DFT results

DFT (PBEsol) gives pre-perovskite TiPbO3 (I4/m) a mean atomic volume of 14.5 Å3/atom. Experiment gives TiPbO3 (I4/m) a volume of 14.65 Å³/atom (293 K, diffraction). GFN1-xTB (tight binding) predicts that beryllium selenide (BeSe) (P4_2/mnm) has a mean atomic volume of 17.9 Å3/atom. DFT (LDA) predicts that CsCl-type TiRu has a DOS within ~0.2 eV of E_F of 0.263 states/eV per atom and a mean Fermi speed of 7.074 10⁵ m/s. DFT (PBEsol) predicts that copper tungsten oxide (Cu2WO4) (Fd-3m) has a computed min. direct gap of 0.743 eV. Experiment gives Cu2WO4 (P1) a band gap of 1.97 eV (powder, diffuse reflectance). DFT (r2SCAN) predicts that cadmium lead silicide (CdPbSi) (P6_3/mmc) has a formation energy of 0.46 eV atom⁻¹. DFT (PBE) gives tin germanide (Sn2Ge3) (R-3m) (under biaxial strain of -1.6% in the (0001) plane) a DOS within ~0.2 eV of E_F of 0.067 states/eV per atom, a ΔE vs. the undeformed cell of 5.624 meV per atom and an average of the two in-plane principal stresses (tension taken as positive) of -1.888 GPa. GFN1-xTB (tight binding) predicts that C (Fd-3m) (under biaxial strain of +3% in the (110) plane) has a computed min. direct gap of 5.174 eV. Experiment gives unstrained C (diamond, Fd-3m) a smallest direct gap of 7.3 eV. rev-vdW-DF2 gives PtP2SnSe6 (C2) (-1% [001] uniaxial strain) a mean atomic volume of 26.0 Å3/atom. DFT (PBEsol) gives tin hafnium titanium oxide (Sn2HfTiO6) (Fm-3m) a formation energy of -2.34 eV atom⁻¹. DFT (PBE) gives Cd2SbI (R-3m) a computed band-gap energy of 0.00 eV. DFT (PBE) predicts that lanthanum ruthenium aluminum oxide (La3RuAl2O9) (P4/mmm) (remark: doubtful: it includes the strain energy of another functional's geometry) has a formation energy of -2.81 eV atom⁻¹. MS2 gives MoSbF (P-6m2) a DOS within ~0.2 eV of E_F of 0.688 states/eV per atom, a spin polarisation in the vicinity of the Fermi level of -29.62 % and a highest spin moment of any atom of 0.434 Bohr magnetons. SevenNet-l3i5 (machine-learned potential) gives bismuth antimonide (Bi3Sb5) (Cm) (Cm ordering, 58% unlike pairs) a formation energy of -0.01 eV atom⁻¹. AM05 predicts that sodium antimonide (NaSb) (P6_3/mmc) (remark: doubtful) has a mean Fermi speed of 3.605 10⁵ m/s. SevenNet-0 (machine-learned potential) predicts that Mn2SSe (R-3m) (under biaxial strain of +4.5% in the (0001) plane, other dimensions fixed) has a ΔE vs. the undeformed cell of 33.02 meV per atom and an average of the two in-plane principal stresses (tension taken as positive) of 6.053 GPa. WC gives intermetallic FePt3Co2 (Pmmm) a total magnetic moment per atom of 1.33 Bohr magnetons per atom. hybrid DFT (HSE06) predicts that magnesium zinc oxide (MgZn7O8) (Pm) (-1.5% [001] uniaxial strain) has a computed min. direct gap of 2.673 eV. DFT (PBE) gives magnesium tin oxide (Mg2SnO3) (Immm) a formation energy of -1.92 eV atom⁻¹. PBE+D3(BJ) predicts that MgSnO2 (Pmm2) (Pmm2 order with 67% unlike pairs) has a mean atomic volume of 16.2 Å3/atom. DFT (PBE) predicts that strontium tin oxide (SrSn2O3) (P2_1/m) has a reciprocal of the direction-averaged inverse hole effective mass of 0.930 m₀. DFT (PBE) gives zinc-blende CdS (under biaxial strain of -1.5% in the (111) plane) a cell parameter a of 5.902 Å, a density ρ of 4.670 g/cm³, an average nearest-neighbor distance ⟨d_NN⟩ of 2.554 Å, a shortest bond length from S to its first coordination sphere of 2.554 Å, a longest S–X distance (X = first-shell neighbor) of 2.562 Å and a strain component in the direction normal to (111) of 1.252 %. Experiment gives unstrained CdS (cubic, F-43m) a density of 4.82 g/cm³. Experiment gives unstrained CdS (β (cubic), F-43m) a = 5.818 Å. AM05 predicts that zirconium nitride (ZrN) (P6_3/mmc) has a mean atomic volume of 12.2 Å3/atom. Experimentally, ZrN (Fm-3m) has a volume of 11.99 Å³/atom (diffraction). DFT (PBEsol) predicts that hexagonal close-packed K has a bulk elastic modulus of 4 GPa. Experimentally, K (bcc, Im-3m) has a bulk modulus of 3.3 GPa. GFN1-xTB (tight binding) gives Al3Ga2NAs4 (I-4m2) an elastic stiffness c44 of 32.10 GPa. rigid-ion Morse (force field) gives α-Al2O3 (R-3c) (at 15 GPa) a mean atomic volume of 7.9 Å3/atom. As measured, Al2O3 (R-3c) at ambient pressure has a volume of 8.47 Å³/atom (diffraction). MACE-MPA-0 (machine-learned potential) gives intermetallic NbMo2 (P-3m1) a G_Hill of 93.05 GPa, an E_Hill of 251.3 GPa, an elastic stiffness c11 of 399.2 GPa, an elastic stiffness c12 of 209.1 GPa, an elastic stiffness c13 of 236.4 GPa and an elastic stiffness c33 of 362.8 GPa. BLYP gives Ta2CN (P-6m2) (+2.4% [0001] uniaxial strain) a DOS within ~0.2 eV of E_F of 0.559 states/eV per atom, a mean Fermi speed of 3.635 10⁵ m/s, a ΔE vs. the undeformed cell of 14.06 meV per atom and a uniaxial normal stress (compression negative) of 15.83 GPa. MACE-MPA-0 (machine-learned potential) gives SnMoS4 (Imma) a mean atomic volume of 22.2 Å3/atom. PBE+D3(BJ) predicts that BaBiS2F (P4/nmm) has a lowest q = 0 optical phonon frequency ν_opt (minus sign if imaginary) of -95.97 cm-1. r2SCAN+rVV10 predicts that intermetallic Li7Sn2 (Cmmm) has a DOS within ~0.4 eV of E_F of 0.146 states/eV per atom. MACE-MPA-0 (machine-learned potential) predicts that Pb2HfTiO6 (Imm2) has a G_Hill of 49.92 GPa and an E_Hill of 131.0 GPa. SevenNet-l3i5 (machine-learned potential) gives tantalum niobium oxide (TaNbO5) (P2_1/m) (+3.38% shear deformation between [010] and [100]) a ΔE vs. the undeformed cell of 2.585 meV per atom and a shear component of the stress tensor of 1.702 GPa.